First-principles data

compound	space group	method	result	measured
YPd2Ag4	I4/mmm	PET-OMAD-S (machine-learned potential)	shear modulus (Hill average) 30.74 GPa; Young's modulus (Hill average) 84.97 GPa; elastic constant C11 150.9 GPa; elastic constant C12 129.4 GPa; elastic constant C13 79.72 GPa; elastic constant C33 202.6 GPa	-
CsPbCO3F	P-6m2	HSE06	density 5.425 g/cm³; mean distance to the nearest neighbour 1.894 Å; lattice constant a 5.444 Å; lattice constant c 4.997 Å; mean distance from the Pb site to its 8 nearest neighbours 2.677 Å	a = 5.393, c = 5.116 Å (single crystal, 213 K, single-crystal X-ray diffraction)